Benchmark for Ba2MnMoO6 (Fm-3m)

Lattice constant a
- calculated, DFT (PBEsol): 8.004 Å
- measured: 8.182 Å (rock-salt-ordered double perovskite)
- measured: 8.163 Å (1.5 K, high-resolution neutron powder diffraction)
- measured: 8.168 Å (295 K, neutron powder diffraction)

Volume
- calculated, MACE-MPA-0+D3(BJ) (machine-learned potential): 14.17 Å³/atom
- calculated, PET-OMat-S (machine-learned potential): 14.24 Å³/atom
- calculated, DFT (PBEsol): 12.82 Å³/atom
- calculated, MACE-MPA-0 (machine-learned potential): 14.47 Å³/atom
- measured: 13.69 Å³/atom (diffraction)
- measured: 13.62 Å³/atom (diffraction)